Simulation summary

| Formula | Symmetry | System | Functional | Remark | Result | observed |
|---|---|---|---|---|---|---|
| trigonal ordered ReS₁.₅Se₀.₅ | P3m1 | at 1.5 gigapascals | r2SCAN+rVV10 | - | density of states within about 0.2 eV of the Fermi level 0.870 states/eV per atom | - |
| Pt5CoSi2Ge | Pm | - | PBE | doubtful: it includes the strain energy of another functional's geometry | formation energy -0.48 eV/atom | - |
| hexagonal HfSiC₂ | P6₃mc | uniaxially strained by -1.5% along [11-20] | LDA | - | computed smallest direct gap 0.897 eV | - |
| antiperovskite Fe₃RhN | - | +0.5% (001) biaxial strain | r2SCAN | - | density of states within about 0.2 eV of the Fermi level 0.653 states/eV per atom; spin polarisation near the Fermi level -77.77 %; largest spin moment on one atom 2.931 μB | - |
| orthorhombic Pb₄Sn₂Ta₂O₁₃ | Imm2 | - | SevenNet-l3i5 (machine-learned potential) | - | formation energy -1.92 eV/atom | - |
| hexagonal SbS | P6₃/mmc | - | LDA | - | density of states within about 0.2 eV of the Fermi level 0.416 states/eV per atom; mean Fermi velocity 9.247 10⁵ m/s | - |
| MgSnO2 | Imma | +1% uniaxial strain along [010] | PBE+D3(BJ) | - | computed smallest direct gap 1.786 eV | - |
| cubic TiGe | F-43m | - | PBE | without LO-TO splitting | highest zone-center phonon frequency 244 cm-1 | - |
| P-AuBr | - | uniaxially strained by -3% along [100] | PBE+D3(BJ) | - | volume 27.2 Å³/atom | unstrained AuBr (P42/ncm): volume = 28.02 Å³/atom (diffraction) |
| monoclinic Sr₂RuSnO₆ | C2/m | uniaxially strained by +3% along [001] | PBE | - | lattice constant a 9.883 Å; lattice constant b 5.624 Å; lattice constant c 5.944 Å; density 6.115 g/cm³; mean distance to the nearest neighbour 2.133 Å; shortest distance from Sn to its first shell of neighbours 2.076 Å | - |
| CuNi | R-3m | on the lattice of PdNi | LDA | doubtful | density of states within about 0.2 eV of the Fermi level 1.018 states/eV per atom; spin polarisation near the Fermi level -28.17 % | - |
| rhombohedral YSc₂Al₂As₅ | R3m | - | MACE-MPA-0 (machine-learned potential) | - | shear modulus (Hill average) 36.55 GPa; Young's modulus (Hill average) 95.09 GPa; elastic constant C11 128.8 GPa; elastic constant C12 50.25 GPa; elastic constant C13 54.35 GPa; elastic constant C33 142.6 GPa | - |
| orthorhombic Zr₂TaNb₂N₅ | Imm2 | uniaxially strained by +2% along [100] | r2SCAN | - | volume 11.3 Å³/atom | - |
| orthorhombic CuSbS₂ | Pnma | uniaxially strained by -0.5% along [001] | PBEsol | - | volume 20.0 Å³/atom | unstrained CuSbS2 (Pnma): volume = 20.70 Å³/atom (diffraction) |
| tetragonal Rb₂PdBr₄ | P4/mmm | - | PBEsol | - | volume 36.3 Å³/atom | - |
| monoclinic ordered NbW₀.₇₅Mo₀.₂₅ | Pm | -4.5% (001) biaxial strain | PET-MAD-S 1.6 (machine-learned potential) | - | volume 16.2 Å³/atom | - |
| GeV2O4 | I212121 | - | PBE+U | - | volume 11.4 Å³/atom | - |
| tetragonal MnFeNi₂ | P4/mmm | - | PBE | - | net magnetic moment 1.88 μB/atom | - |
| monoclinic HfTi₂N₃ | C2/m | ordered C2/m structure | PBE | - | density 8.444 g/cm³; mean distance to the nearest neighbour 2.152 Å; lattice constant a 5.348 Å; lattice constant b 9.271 Å; lattice constant c 5.320 Å; β of the conventional cell 109.5 ° | - |
| stishovite (SiO₂) | - | - | LDA | - | energy relative to the P6422 structure -7.35 meV/atom | - |
| tetragonal Sr₂ScNbO₆ | I4/m | uniaxially strained by +3% along [100] | WC | - | volume 13.2 Å³/atom | - |
| tetragonal Ag₆InSn | P4/mmm | - | PBEsol | - | formation energy -0.04 eV/atom | - |
| monoclinic ordered Hf₀.₅Zr₀.₅O₂ | P2₁/c | - | PBEsol | - | shortest distance from Zr to another atom 2.094 Å | - |
| monoclinic La₂ScAlO₆ | C2/m | +1.5% (100) biaxial strain | PBEsol | - | hole mass (harmonic mean over directions) 1.504 m_e; energy relative to the unstrained cell 5.988 meV/atom; mean in-plane stress, positive in tension 5.249 GPa | - |
| cubic CeZrNi₄ | F-43m | - | PBEsol | - | density of states within about 0.2 eV of the Fermi level 1.490 states/eV per atom | - |
| hexagonal Mg₂Ag₃In₃ | P-6m2 | - | LDA | - | formation energy -0.11 eV/atom | - |
| orthorhombic HfSnSi₂O₈ | Pmmm | - | PBE | doubtful: it includes the strain energy of another functional's geometry | energy relative to the Immm order -7.280 meV/atom | - |
| tetragonal KLaSn₂O₆ | P4/mmm | uniaxially strained by +1.5% along [001] | PBEsol | - | volume 13.5 Å³/atom | - |
| tetragonal BaPbSn₂O₆ | P4/mmm | uniaxially strained by -1.6% along [110] | r2SCAN+rVV10 | - | energy relative to the unstrained cell 2.945 meV/atom; uniaxial stress, positive in tension -4.167 GPa | - |
| hexagonal Nb₃W₂Si₃ | P6₃/mcm | - | PBEsol | - | computed band gap 0.00 eV | - |
| rhombohedral Mo₃IrO₈ | R-3 | -0.8% (0001) biaxial strain | PBE | - | volume 10.2 Å³/atom | - |
| wurtzite ZnO | P63mc | -3% biaxial strain in the (0001) plane | Tersoff (force field) | - | lowest optical phonon at the zone centre (negative if imaginary) -83.73 cm⁻¹ | - |